Calculations on the (010) surface of orthorhombic BaF2 (Pnma) (8.2 Å film) with PBEsol (remark: doubtful: it includes the strain energy of another functional's geometry) yield a surface energy of 0.55 J/m². Experimentally, BaF2 (phase not stated) has a surface energy of 0.28 J/m² (78 K).

With SevenNet-l3i5 (machine-learned potential), we obtain for a neutral silicon monovacancy (V_Si) in TaSiAs (P4/nmm) (24-atom cell, μi = μi(pure element)) a defect formation energy of 2.00 eV.

With PBE, we obtain for the Au2S3(0 1 0) surface (Fdd2) (slab thickness = 3.6 Å) an ionization potential of 5.75 eV.

Calculations on WMo2 (P-3m1) with r²SCAN yield a lattice constant a of 4.469 Å and a lattice constant c of 2.738 Å.

Calculations on ordered Al0.5Ga0.5P (P-4m2) with PBEsol yield a highest zone-centre vibration of the computed cell of 433.9 cm⁻¹ and an energy of mixing from AlP and GaP in the F-43m structure of 2.583 meV/atom.

With PBE, we obtain for alpha-MoSi2 (I4/mmm) an energy of formation of -0.49 eV per atom. Experimentally, MoSi2 (I4/mmm) has a formation enthalpy of -137.1 kJ/mol (298 K, combustion calorimetry).

With PBE, we obtain for a neutral indium monovacancy (V_In) in Ag2InGaS4 (I-4) (32-atom cell, μi = μi(pure element)) a defect formation energy of 4.00 eV.

With PBE+D3(BJ), we obtain for a rhenium atom occupying a tantalum lattice site (Re_Ta) in TaMoS4 (P-6m2) (1 out of 4) a lattice constant a of 3.201 Å, a lattice constant c of 12.00 Å, a mean distance from the doped site to its 6 nearest neighbours of 2.403 Å and a change in volume per atom of -1.666 %.

Calculations on ZnCdSn2O6 (R3) with PBE yield a hole mass (harmonic mean over directions) of 2.585 m_e.

Calculations on the Sn2SiC(11-20) surface (R3m) (slab thickness = 3.8 Å) with LDA yield an ionization potential of 4.68 eV.

With LDA, we obtain for the (010) surface of Ga3PAs2 (Imm2) (18.0 Å film) a theoretical band gap of 0.78 eV.

With PBEsol, we obtain for the (11-20) surface of GaVC2 (P3m1) (8.4 Å film) a surface energy of 1.52 J/m².

With r²SCAN, we obtain for a neutral interstitial carbon atom (C_i) in orthorhombic RuB2 (periodic cell with 24 atoms) a largest shift of a host atom of 0.307 Å.

Calculations on InTe (I4/mcm) with PBE yield a theoretical band gap of 0.00 eV. In experiments on InTe (I4/mcm), the band gap is 0.22 eV (polycrystal, optical absorption).

Calculations on GeScSbSe4 (R3m) with PBE+D3(BJ) yield an energy of formation of -0.47 eV per atom.

With PBE, we obtain for Mo2WC3 (R32) a resistivity times mean free path, ρλ (along c) of 36.70 10⁻¹⁶ Ω m² and an energy of mixing from WC and MoC in the P-6m2 structure of -0.385 meV/atom.